DFT results

compound; space group; system; theory; remark; result; measured
WCrO4; No. 65; +1.5% uniaxial deformation along [001], cell otherwise fixed; MACE-MPA-0 (machine-learned potential); doubtful: it relaxed to a cell whose proportions differ from the given one's by over 8%; "ΔE vs. the undeformed cell 3.251 meV atom⁻¹; uniaxial stress (+ tensile, − compressive) 6.057 GPa"; -
rock-salt ZrAs; -; -; rVV10; -; "density of states within about 0.2 eV of the Fermi energy 0.530 states/eV per atom; avg. Fermi velocity v_F 7.038 10⁵ m/s; G_VRH 55.79 GPa; E_VRH 143.8 GPa; single-crystal elastic constant C11 273.9 GPa; single-crystal elastic constant C12 32.93 GPa"; -
ReSTe; No. 186; -; optB88-vdW; -; cell volume per atom 21.6 Å³ per atom; ReSTe (F-43m): volume = 21.19 Å³/atom (diffraction)
LaYAl2O6; No. 155; +1.8% shear deformation between [1-100] and [0001]; DFT (PBE); -; "mean NN distance 2.002 Å; shortest La–X distance (X in the first shell) 2.405 Å; d_max from La to its first coordination shell 2.476 Å"; -
MgNbPBr; No. 25; constrained to the MgVPBr lattice; DFT (PBEsol); -; "mean NN distance 2.436 Å; average distance from the Nb site to its 4 nearest neighbors 2.513 Å"; -
Ag3PS4; I-42m; -; DFT (PBE); -; cell volume per atom 22.2 Å³ per atom; Ag3PS4 (Pmn21): volume = 21.32 Å³/atom (diffraction)
YRu2P2; No. 139; -; DFT (PBE); -; "mass density 7.453 g/cc; mean NN distance 2.502 Å; unit-cell parameter a 4.049 Å; lattice parameter c 9.594 Å; average distance from the Y site to its 16 nearest neighbors 3.122 Å"; -
CdZnTe2; No. 25; +0.5% (001) biaxial strain; DFT (PBEsol); -; harmonic average of the effective mass of holes over crystal directions 0.150 mₑ; -